DFT results

Calculations on high-pressure delta-V₂O₅ (+4.5% biaxial strain in the (010) plane) with PET-OMat-S (machine-learned potential) yield an E(ε) − E(0) of 30.15 meV/atom and a direction-averaged in-plane stress σ_ip (positive for tension) of 9.560 GPa.

With r2SCAN meta-GGA, we obtain for MgZnCuInS₄ (I4̄) a calculated VBM–CBM gap of 1.39 eV.

Calculations on Ga₂SiTe (I4̄2d) with GGA-PBEsol yield a c13 of 41.52 GPa, a c33 of 88.88 GPa, a c44 of 39.49 GPa, a Hill-averaged Poisson ratio of 0.266, a polycrystalline longitudinal elastic wave velocity v_l of 4.561 km s⁻¹ and a speed of sound (shear waves, polycrystal) of 2.575 km s⁻¹.

Calculations on TiPd2Sb (P4/mmm) with GGA-PBEsol yield a volume per atom of 16.3 Å3/atom.

Calculations on Cs₅AgBr₄ (I4/mmm) with r2SCAN meta-GGA yield a lowest q = 0 optical phonon frequency ν_opt (minus sign if imaginary) of 13.52 1/cm, an ε_∞ (isotropic average) of 2.891 and a n_∞ (orientational average) of 1.700.

With r2SCAN meta-GGA, we obtain for Ga₂Al₂PAs₃ (Pmm2) (remark: without LO-TO splitting) a highest optical phonon frequency at Γ of 424 1/cm.

With GGA-PBEsol, we obtain for K₂FCl (R3̄m) (remark: doubtful) a directionally averaged hole effective mass (harmonic mean) of 1.925 m0.

With DFT-LDA, we obtain for LaZrCo₂Si₂ (P3̄m1) (-2% biaxial strain in the (0001) plane) a density of states N(E) averaged over approximately E_F ± 0.2 eV of 0.876 states/eV per atom.

Calculations on MgSn₅ (P6̄2m) with GGA-PBEsol yield a formation energy per atom of -0.05 eV atom⁻¹.

Calculations on HfSi3C4 (P-4m2) with DFT-LDA yield a volume per atom of 11.4 Å3/atom.

With TM, we obtain for CuAu₂In₄ (R3̄m) a calculated VBM–CBM gap of 0.00 eV.

Calculations on PtNbSe4 (P2/m) (on the lattice of ZrNbSe4) with HSE06+D3(BJ) yield a density of states N(E) averaged over approximately E_F ± 0.2 eV of 0.419 states/eV per atom.

Calculations on BaAuO2 (C2/m) with r2SCAN-L yield a volume per atom of 18.1 Å3/atom.

Calculations on Cd₂Cl₃Br (Pmm2) with r2SCAN+D3(BJ) yield a directionally averaged hole effective mass (harmonic mean) of 0.892 m0.

Calculations on AuInSb (P4/nmm) with MACE-MPA-0 (machine-learned potential) yield a bulk modulus B of 63 GPa.

Calculations on SrMgAg₅ (I4̄m2) with r2SCAN meta-GGA yield a lowest q = 0 optical phonon frequency ν_opt (minus sign if imaginary) of 64.95 1/cm.

Calculations on BaSr₂Cd (I4/mmm) with PET-OMat-S (machine-learned potential) yield a bulk modulus B of 13 GPa.

Calculations on LiAu₂Si (Fm3̄m) with WC yield a density of states N(E) averaged over approximately E_F ± 0.2 eV of 0.267 states/eV per atom, an average electron speed at the Fermi level of 9.406 10⁵ m/s, a Hill shear modulus of 34.87 GPa, a Hill-averaged Young's modulus of 95.06 GPa, a c11 of 136.2 GPa and a c12 of 105.3 GPa.

With r2SCAN+rVV10, we obtain for Zr₂As (I4/mmm) (at 8 GPa) a volume per atom of 18.5 Å3/atom.

With GGA-PBEsol, we obtain for Zr₂RuSi₂ (Immm) a volume per atom of 16.4 Å3/atom.

With r2SCAN meta-GGA, we obtain for TlFeS₂ (C2/m) (remark: not the ground state; doubtful) a density of states N(E) averaged over approximately E_F ± 0.4 eV of 0.681 states/eV per atom.

With r2SCAN+D3(BJ)-ATM, we obtain for AgCd₂GaS₄ (I4̄2m) an ε_∞ (isotropic average) of 5.807 and a n_∞ (orientational average) of 2.410.

With SCAN0, we obtain for delafossite LaCuO2 (R-3m) (+1% uniaxial strain along [11-20]) a volume per atom of 17.9 Å3/atom. In the lab, unstrained LaCuO2 (R-3m) shows a volume of 18.10 Å³/atom (diffraction).

Calculations on MgHgSe₂ (I4̄2d) (+2% uniaxial strain along [001]) with PET-OMat-S (machine-learned potential) yield a lowest q = 0 optical phonon frequency ν_opt (minus sign if imaginary) of 30.49 1/cm.

With HSE06 hybrid DFT, we obtain for InPOTeSe₂ (P1) (remark: without LO-TO splitting) a highest optical phonon frequency at Γ of 1018 1/cm.

Calculations on Al4LaY (F-43m) with r2SCAN meta-GGA yield a volume per atom of 21.4 Å3/atom.

Calculations on Ca3N2 (P-3m1) (+2.4% biaxial strain in the (10-10) plane, other dimensions held) with HSE06 hybrid DFT yield a calculated VBM–CBM gap of 2.44 eV. Experiment gives unstrained Ca3N2 (α, anti-bixbyite, Ia-3) a band gap of 1.55 eV.

Calculations on D022 TaNi₃ (-2.4% biaxial strain in the (001) plane) with r2SCAN meta-GGA yield a volume per atom of 11.7 Å3/atom. In experiments on unstrained TaNi3 (I4/mmm), the volume is 12.26 Å³/atom (diffraction).

With SevenNet-0 (machine-learned potential), we obtain for HfV₃O₈ (Immm) (remark: doubtful: the cell and its end members may not have kept one structure) a mixing enthalpy with respect to P42/mnm VO₂ and P42/mnm HfO₂ of 20.02 meV/atom.

Calculations on chalcopyrite GaAlN₂ with GGA-PBEsol yield a calculated smallest direct gap of 2.854 eV.

With GW (G0W0@HSE06), we obtain for rhombohedral Al₄C₃ (R3̄m) (+3% uniaxial strain along [11-20]) a calculated VBM–CBM gap of 1.85 eV. In experiments on unstrained Al4C3 (R-3m), the band gap is 2.3 eV (single crystal, optical absorption).

Calculations on LaPt₃Zn₂ (P6/mmm) with LDA (VWN) yield a calculated VBM–CBM gap of 0.00 eV.